Simulation summary

compound  space group  system  measured  functional  result
cubic perovskite SrFeO3  Pm-3m  -  ordered moment 2.96 μB (for Fe, at 2 K, by neutron diffraction, on a single crystal)  rVV10+U  density of states within about 0.2 eV of the Fermi level 0.203 states/eV per atom; spin polarisation near the Fermi level 27.77 %; largest spin moment on one atom 3.568 μB
Co2FeAl  Fm-3m, no. 225  -1.2% uniaxial strain along [001]  CoFe0.5Al0.5 (Pm-3m): ordered moment 2.68 μB (film, 10 nm, for Fe, 300 K, XMCD sum rules)  MVS  density of states within about 0.2 eV of the Fermi level 0.510 states/eV per atom; mean Fermi velocity 4.324 10⁵ m/s; spin polarisation near the Fermi level -34.68 %; largest spin moment on one atom 2.983 μB
CuInSn  P63mc, no. 186  on the lattice of AuInSn  -  AM05  density of states within about 0.2 eV of the Fermi level 0.484 states/eV per atom
tantalum digermanide (TaGe2)  P6222, no. 180  -  -  PBEsol+SOC  density of states within about 0.2 eV of the Fermi level 0.372 states/eV per atom